Q: What does GGA-PBEsol give for Pb5S2SeTe2 (No. 44)?
A: The atomic volume is 29.3 Å3/atom.

Q: What does HSE give for Sc4GaN5 (Immm)?
A: The atomic volume is 11.0 Å3/atom.

Task: estimate the r²SCAN result for Ta2Nb2HfC5 (No. 12).
Answer: atomic volume 11.4 Å3/atom

Q: What does GGA-PBEsol give for MgSn2 (C2/m)?
A: The atomic volume is 24.5 Å3/atom.

Q: What does r²SCAN give for Mn6Ga5Al (No. 65)?
A: The atomic volume is 13.5 Å3/atom.

Task: estimate the SevenNet-l3i5 (machine-learned potential) result for MgLaNi2As2 (P-3m1).
Answer: atomic volume 17.5 Å3/atom

Task: estimate the SOGGA result for WPd2Pt (No. 69).
Answer: atomic volume 14.6 Å3/atom

Q: What does HSE give for Rb2CuTaSe4 (No. 70)?
A: The atomic volume is 32.4 Å3/atom.
Measurements on it find a volume of 31.01 Å³/atom (diffraction).

Q: What does rVV10 give for LaHI2 (No. 63)?
A: The atomic volume is 30.2 Å3/atom.

Task: estimate the GGA-PBEsol result for CdPbAsSb (No. 8).
Answer: atomic volume 32.2 Å3/atom

Task: estimate the GGA-PBEsol result for Ni6AgBi (No. 123).
Answer: atomic volume 12.6 Å3/atom

Q: What does PET-OMAD-S (machine-learned potential) give for CaZnPb (P63mc)?
A: The atomic volume is 24.1 Å3/atom.